First-principles data

Within PET-OMat-S (machine-learned potential), CoNi2Al (R3m) is found to have a cell volume per atom of 11.5 A^3/atom.
Within GFN1-xTB (tight binding), Sn3Si (P3m1) (-3% biaxial strain in the (0001) plane) is found to have a strain energy per atom of 13.35 meV/atom and a mean in-plane normal stress in the tension-positive convention of -2.605 GPa.
Within DFT-PBE, alpha-Al2O3 (R-3c) (-3.6% biaxial strain in the (0001) plane, other dimensions held) is found to have a static dielectric constant of 9.2. In the lab, unstrained Al2O3 (α, corundum, R-3c) shows a static permittivity of 9.5 (at 1 MHz).
Within DFT-PBE, B1 C1 Fe1 (P63mc) (+0.5% biaxial strain in the (11-20) plane) is found to have a theoretical electronic band gap of 0.00 eV.
Y3GaAl4O12 (R3) was studied in DFT-PBEsol, where its direction-averaged hole mass m_h (harmonic mean) equals 1.701 mₑ.
ordered Hf0.2Ti0.8N (C2/m) was studied in SevenNet-l3i5 (machine-learned potential) (remark: without LO-TO splitting), where its ω_max(Γ) equals 575 cm-1.
In3PAs2 (P3m1) was studied in DFT-PBEsol, where its E_f equals -0.20 eV atom⁻¹.
CuAu-ordered Al0.5Ga0.5N (P-4m2) was studied in DFT-PBE, where its cell volume per atom equals 11.2 A^3/atom.
ordered Ta0.5Nb0.5N (Imm2) was studied in DFT-PBE, where its E_f equals -1.14 eV atom⁻¹.
Within GFN1-xTB (tight binding), Ni1 Si1 (P63/mmc) (started as NiAs type) is found to have a cell volume per atom of 14.2 A^3/atom. When Ni1 Si1 (Pnma) is measured, the volume is 12.10 Å³/atom (diffraction).
Mo1 Ta2 W2 (Fmm2) (-0.8% uniaxial strain along [001]) was studied in EAM (force field), where its cell volume per atom equals 16.5 A^3/atom.
Ag2 Au3 Sn1 (C2/m) was studied in DFT (LDA), where its cell volume per atom equals 17.6 A^3/atom.
ordered HgSe0.5Te0.5 (Pmmm) was studied in vdW-DF-cx, where its average DOS within approximately ±0.4 eV of the Fermi level equals 0.469 states/eV per atom.
La2 O6 Sc1 Ti1 (P4/mmm) was studied in DFT-r2SCAN, where its average DOS within approximately ±0.2 eV of the Fermi level equals 0.300 states/eV per atom.
Cd1 Ga4 O8 Zn1 (C2/m) (-1% biaxial strain in the (001) plane) was studied in HSE06@PBE, where its theoretical direct gap E_g,dir equals 2.381 eV.
N3 W2 Zr1 (I4/mmm) was studied in DFT-r2SCAN, where its average DOS within approximately ±0.2 eV of the Fermi level equals 0.475 states/eV per atom.
Within MACE-MPA-0 (machine-learned potential), Ag3 Ni1 (P4/mmm) (-0.5% uniaxial strain along [110]) is found to have a cell volume per atom of 16.2 A^3/atom.
Within DFT-PBEsol, As1 N4 Pb2 Tl1 (I-4) (at 4 GPa) is found to have a volumetric mass density of 9.959 g/cm^3, a mean nearest-neighbor separation of 2.073 Å and a mean bond length between the Pb site and its 4 nearest neighbours of 2.627 Å.
Pb3 Se4 Sn1 (P4/mmm) (+1.6% uniaxial strain along [110]) was studied in GFN1-xTB (tight binding), where its cell volume per atom equals 25.4 A^3/atom.
InGaAl2N4 (Pm) was studied in DFT-PBEsol, where its lattice parameter a equals 5.253 Å, its b-axis length equals 3.219 Å, its lattice parameter c equals 5.616 Å, its volumetric mass density equals 5.151 g/cm^3, its mean nearest-neighbor separation equals 1.927 Å and its angle between the a and c axes of the conventional cell equals 90.15 deg.
Ge4 O1 S3 (Pm) (-1.6% uniaxial strain along [010]) was studied in DFT (LDA), where its cell volume per atom equals 18.0 A^3/atom.
O3 Pb1 Zr1 (Amm2) (-1.6% biaxial strain in the (001) plane) was studied in DFT-r2SCAN, where its effective mass of electrons equals 0.36 mₑ.
Within PBE0, O6 Si2 Ti1 (C2) (-2.4% biaxial strain in the (001) plane, other dimensions held) is found to have a theoretical electronic band gap of 6.92 eV.
enargite-type Cu3PSe4 (+0.5% biaxial strain in the (100) plane) was studied in DFT-PBEsol, where its cell volume per atom equals 20.1 A^3/atom. Measurements on unstrained Cu3PSe4 (Pmn21) find a volume of 20.39 Å³/atom (diffraction).